| compound | symmetry | case | observed | functional | remark | result |
|---|---|---|---|---|---|---|
| ordered K1.5Li1.5P | #166 | - | - | HSE | - | calculated band gap 1.85 eV |
| ordered Mg0.5Cd0.5O | #122 | - | - | TASK | - | calculated band gap 2.62 eV |
| Sc2AlN3 | Pmmm | - | - | PBEsol+SOC | doubtful: it includes the strain energy of another functional's geometry | enthalpy of formation -1.71 eV atom⁻¹ |
| SnSb2Te4 | R-3m | - | - | r2SCAN+rVV10 | - | lowest ω_opt(Γ) (< 0 if imaginary) 33.39 cm^-1 |
| intermetallic NbPt2 | #71 | - | - | GAM | - | electronic DOS in a window of about ±0.2 eV centered on the Fermi energy 0.604 states/eV per atom; ⟨v_F⟩ 5.557 10⁵ m/s; directionally averaged bare plasma frequency 5.795 eV; direction-averaged ρλ 9.123 10⁻¹⁶ Ω m² |
| YCuSnSe2S | Cc | - | - | CAM-B3LYP | - | atomic volume 25.1 Å³ per atom |
| barium titanium vanadium oxide (BaTiV2O8) | #164 | - | - | GGA-PBEsol | - | lowest ω_opt(Γ) (< 0 if imaginary) 27.02 cm^-1; average electronic part of the relative permittivity 4.666; n_∞ (orientational average) 2.160; birefringence (n_e − n_o) -0.161 |
| intermetallic LiHfPtAl | #216 | - | - | LAK | - | hole effective mass m_h* harmonically averaged over directions 0.614 m0 |
| intermetallic Ti6Mn3TlSn2 | #65 | - | - | LDA | - | electronic DOS in a window of about ±0.4 eV centered on the Fermi energy 0.796 states/eV per atom |
| intermetallic ZrNiCuAl | #216 | - | - | mBEEF | - | electronic DOS in a window of about ±0.2 eV centered on the Fermi energy 0.422 states/eV per atom; ⟨v_F⟩ 4.034 10⁵ m/s |
| PtSe | P42/mmc | - | - | r²SCAN | - | stiffness matrix element C33 271.8 GPa; stiffness matrix element C44 18.48 GPa; Poisson's ratio (Hill) 0.401; longitudinal acoustic velocity (polycrystalline average) 3.812 km/s; polycrystalline shear wave velocity 1.548 km/s; Debye temperature from elastic wave velocities 187.2 K |
| rubidium copper gold oxide (Rb2CuAuO4) | #38 | - | - | r²SCAN | - | lowest ω_opt(Γ) (< 0 if imaginary) 63.20 cm^-1 |
| Nb4Se3S | P-6m2 | at 15 GPa | - | GGA-PBEsol | - | atomic volume 15.6 Å³ per atom |
| intermetallic Mo2PtNi | #47 | - | - | SCAN | doubtful: it includes the strain energy of another functional's geometry | enthalpy of formation -0.21 eV atom⁻¹ |
| calcium nickel silicide (CaNi2Si) | #166 | - | - | HSE | doubtful: it includes the strain energy of another functional's geometry | enthalpy of formation -0.53 eV atom⁻¹ |
| B5N4P | #44 | - | - | HSE | - | atomic volume 6.9 Å³ per atom |
| intermetallic WIr5 | #65 | - | - | GGA-PBEsol | - | Debye temperature from elastic wave velocities 438.9 K |
| Zr2Se | P63/mmc | +0.5% biaxial strain in the (11-20) plane | unstrained Zr2Se (Pnnm): volume 19.98 Å³/atom (diffraction) | TM | - | atomic volume 21.6 Å³ per atom |
| FeB-type MnB | - | +2% (100) biaxial strain, out-of-plane dimension fixed | unstrained MnB (Pnma): saturation moment per atom 0.97 μB (0 K) | HSE | - | net spin moment 1.60 μ_B/atom |
| CaF2-type NiSi2 | - | +1% uniaxial strain parallel to [110] | unstrained NiSi2 (Fm-3m): plasma energy 4.6 eV | r²SCAN | - | electronic DOS in a window of about ±0.2 eV centered on the Fermi energy 0.273 states/eV per atom; ⟨v_F⟩ 6.618 10⁵ m/s; directionally averaged bare plasma frequency 5.272 eV; direction-averaged ρλ 14.25 10⁻¹⁶ Ω m²; E(ε) − E(0) 0.291 meV atom⁻¹; applied uniaxial stress (σ > 0 for tension) 1.274 GPa |
| intermetallic Nb2Pd | #69 | +1% (100) biaxial strain | - | GGA-PBEsol | - | electronic DOS in a window of about ±0.2 eV centered on the Fermi energy 0.729 states/eV per atom; ⟨v_F⟩ 5.057 10⁵ m/s; E(ε) − E(0) 1.696 meV atom⁻¹; average in-plane normal stress (+ tensile, − compressive) 1.699 GPa |
| Ta2NbV3C3 | P3m1 | - | - | GGA-PBEsol | - | B_0 243 GPa |
| Ta4SiCN2 | #25 | - | - | r²SCAN | - | enthalpy of formation -0.49 eV atom⁻¹ |
| CBrN | Pmmn | at 6 GPa | CBrN (Pmmn) at ambient pressure: highest zone-centre phonon 2190 cm⁻¹ (polycrystal, 78 K, Raman) | r2SCAN+D3(BJ) | without LO-TO splitting | highest Γ-point phonon frequency 2262 cm^-1 |
| intermetallic AgAu2Cu5 | #65 | - | - | r²SCAN | - | enthalpy of formation -0.01 eV atom⁻¹ |
| intermetallic MgSn2 | #166 | - | - | HSE | - | electronic DOS in a window of about ±0.2 eV centered on the Fermi energy 0.270 states/eV per atom; ⟨v_F⟩ 9.009 10⁵ m/s |
| GeF4 | #217 | at 2 gigapascals | GeF4 (I-43m) at ambient pressure: density 3.148 g/cm³ (solid); GeF4 (cubic, I-43m) at ambient pressure: a = 5.485 Å (213 K) | HSE06+D3 | - | cell length a 5.211 angstrom; crystallographic density D_x 3.489 g cm⁻³; ⟨d_NN⟩ 1.688 angstrom; shortest center-to-vertex distance in the F coordination polyhedron 1.688 angstrom; maximum first-shell F–neighbour separation r_max 1.688 angstrom |
| intermetallic PtPd2 | #164 | - | - | HSE | - | electronic DOS in a window of about ±0.2 eV centered on the Fermi energy 1.268 states/eV per atom; ⟨v_F⟩ 3.991 10⁵ m/s |
| rubidium chromium fluoride (RbCrF6) | #148 | - | - | r²SCAN | - | max. atomic spin moment m_s 0.906 Bohr magnetons |
| niobium oxide (NbO) | #221 | +2% (110) biaxial strain | - | HSE | - | lowest ω_opt(Γ) (< 0 if imaginary) 102.3 cm^-1 |
| Al3NPAs | #156 | +1% (11-20) biaxial strain | - | r²SCAN | without LO-TO splitting | highest Γ-point phonon frequency 682 cm^-1 |
| TaVSi2As2 | #99 | - | - | MS-PBEl | - | atomic volume 15.1 Å³ per atom |